Calculated properties

[HSE06] Be₄CdTe₅ (I4̄m2, No. 119): calculated smallest valence-to-conduction band separation at the same k-point = 2.48 eV
[r²SCAN+rVV10] Pb2CdGeTe4 (R-3m): magnetic moment per atom = 0.0 μB/atom
[PBEsol] (0 0 1) Au₃Mg₆Sn surface (P4/mmm, No. 123): work function Φ = 4.3 eV
[r2SCAN] CeHfO₄ (C2/c, No. 15): magnetic moment per atom = 0.0 μB/atom
[r2SCAN] Tl2PbBiIn3S8 (C2/m): mass density = 6.26 g/cm3, formation energy ΔEcp relative to the most competing phases = 53 meV/atom, cohesive energy (E_coh) = 3.29 eV atom⁻¹
[r2SCAN] (1 0 2) Fe₂Rh surface (I4/mmm, No. 139): specific surface energy = 2.5 J m-2
[r2SCAN] As₂GaSc (Pna2₁, No. 33): E_f = -0.7 eV atom⁻¹
[r²SCAN+rVV10] BaF₆Te (P2₁, No. 4): atomic volume = 15 Å³ per atom [experiment: BaF6Te (Fdd2): volume 16.11 Å³/atom (diffraction)]